Simulation summary

* Cs2RbCuO2 [P42/mnm]: r²SCAN+rVV10 volume 25.8 Å³ per atom
* Ba2ScWO6 [I4/mmm]: r²SCAN+U volume 13.8 Å³ per atom
* CoTaTe2 [P3m1]: r²SCAN+rVV10 volume 23.7 Å³ per atom [lab value: CoTaTe2 (P21/c): volume 22.21 Å³/atom (298 K, diffraction)]
* PbFCl-type calcium fluoride bromide [P4/nmm]: r²SCAN volume 20.6 Å³ per atom
* K2MnS2 [Ibam]: HSE06 volume 27.3 Å³ per atom [lab value: volume 27.06 Å³/atom (diffraction)]
* CoFe3O6 [R3]: HSE06 volume 9.6 Å³ per atom
* K2CuRhCl6 [Fm-3m], no spin: HSEsol volume 22.1 Å³ per atom
* BaNi5Sb3 [Cmcm]: r²SCAN volume 18.3 Å³ per atom
* Ca4NiO5 [Immm]: r²SCAN+U volume 12.8 Å³ per atom
* NaMgBi [Cmc21]: r²SCAN volume 27.9 Å³ per atom
* TaOsB [Pnma]: PBE volume 12.6 Å³ per atom
* BaB2S4 [Cc]: r²SCAN volume 21.6 Å³ per atom [lab value: volume 20.99 Å³/atom (diffraction)]
* LaFe3Co2 [P6/mmm]: PBE volume 15.3 Å³ per atom
* ZnVCl4 [Pmc21]: r²SCAN+U volume 24.2 Å³ per atom
* W9O25Cl4 [Amm2]: r²SCAN volume 16.0 Å³ per atom
* CaCoF4 [I41/a]: r²SCAN+U volume 12.5 Å³ per atom
* BaMn2Sn2 [I4/mmm]: r²SCAN volume 26.6 Å³ per atom
* rock-salt rubidium fluoride: r²SCAN volume 22.4 Å³ per atom [lab value: volume 22.43 Å³/atom (diffraction)]
* Rb4Co3O8 [P-4]: r²SCAN+U volume 17.9 Å³ per atom
* BeAl3B5 [P-62m]: PBE volume 8.9 Å³ per atom
* Ac2MgVO6 [Pmna]: r²SCAN+U volume 12.5 Å³ per atom
* AgAsO3 [R-3]: r²SCANh volume 11.8 Å³ per atom [lab value: AgAsO3 (Pca21): volume 13.57 Å³/atom (diffraction)]
* zinc-blende gallium monoarsenide: PBE volume 23.7 Å³ per atom [lab value: volume 22.59 Å³/atom (diffraction)]
* SrHgO2 [R-3m]: HSE06 volume 20.4 Å³ per atom [lab value: SrHgO2 (P3221): volume 20.14 Å³/atom (diffraction)]